DFT results

Task: estimate the HSE06 result for GeMgO₆Te (P4₂nm).
Answer: volume per atom 10 Å³/atom

Q: What does isotropic Eliashberg theory in r²SCAN give for CHo₄Se₃ (Cmmm)?
A: The isotropic Eliashberg Tc is 0.1 K.

Task: estimate the r2SCAN result for the (310) facet of AlBe₃Rh₄ (Im-3m).
Answer: γ_surf 2.5 J/m2

Q: What does r²SCAN+rVV10 give for Ba2SbI (R-3m)?
A: The K0 is 24 GPa.

Task: estimate the AMSET (r²SCAN's bands fitted to HSE06's, with spin-orbit coupling) result for SbBr3 (Pnma).
Answer: Seebeck coefficient calculated with AMSET at 300 K and a hole concentration of 10¹⁹ cm⁻³ 542 uV/K, polar optical phonon scattering rate of holes in the pure crystal at 300 K 337.8 per ps, POP share of the total hole scattering rate at 300 K (pure crystal) 93 % and p-type conductivity at p = 10¹⁹ cm⁻³ and 300 K (AMSET) 4 S/cm

Q: What does Boltzmann equation in r²SCAN+U give for CdV2O4 (I41/a) (temperature: 300)?
A: The r2SCAN+U average phonon linewidth-to-frequency ratio at 300 K is 1.4 % and the coherence fraction κC/κL at 300 K (r2SCAN+U, BTE) is 3.02 %.

Task: estimate the r2SCAN result for Pd16Se7 (I-43m).
Answer: K0 127 GPa

Task: estimate the r²SCAN+rVV10 result for Cd₄Te₅Zn (R3m).
Answer: theoretical band gap Eg 1.1 eV
As measured, Cd4Te5Zn (alloy, F-43m) has a band gap of 1.57 eV (300 K, optical transmission cut-on).

Q: What does r2SCAN give for the (110) facet of Zn₄Zr₅ (I4/mmm)?
A: The γ_surf is 1.8 J/m2.

Q: What does r2SCAN give for the (110) facet of Bi₂Cs₃NbO₁₂V₂ (Cc)?
A: The γ_surf is 0.3 J/m2.

Q: What does r2SCAN give for Al₆Cu₃Lu₂Zn₈ (R-3m)?
A: The formation energy from the elements is -0.3 eV atom⁻¹.

Task: estimate the RPBE result for Cu₂O₁₁Ta₄ (C2/c) (compare: mixture).
Answer: GGA-RPBE atomic volume 12.87 Å³/atom and RPBE enthalpy of formation ΔHf at 0 K -2.211 eV atom⁻¹

Q: What does r2SCAN give for ScSbO4 (Pnc2)?
A: The shear modulus of elasticity is 87 GPa and the elastic modulus (E) is 226 GPa.

Task: estimate the AMSET without the carriers' screening of phonons (r²SCAN's bands fitted to HSE06's, with spin-orbit coupling) result for Hg₃S₄Zn (Pmn2₁).
Answer: POP share of the total hole scattering rate at 600 K (pure crystal) 93 %, p-type power factor anisotropy at 600 K (AMSET, best-axis peak over worst-axis value at the same doping) 1.4, AMSET best-axis power factor S²σ at optimal hole doping at 600 K 12.3 μW/(cm K²), p-type conductivity at p = 10¹⁹ cm⁻³ and 600 K (AMSET) 9 S/cm and hole mobility at p = 10¹⁹ cm⁻³ and 600 K (AMSET) 6 cm²/Vs

Q: What does HSE06 give for Al₁₀Cs₂Ge₉HfO₄₀Tl₈ (P1) (remark: without LO-TO splitting)?
A: The maximum zone-center phonon frequency (no LO-TO splitting) is 1014 cm^-1.

Q: What does Boltzmann equation in the hybrid HSE06 give for Au₉Na₇S₈ (C2) (temperature: 300)?
A: The mean ratio of phonon linewidth to phonon frequency at 300 K from the Boltzmann equation with HSE06 force constants is 8.10 %.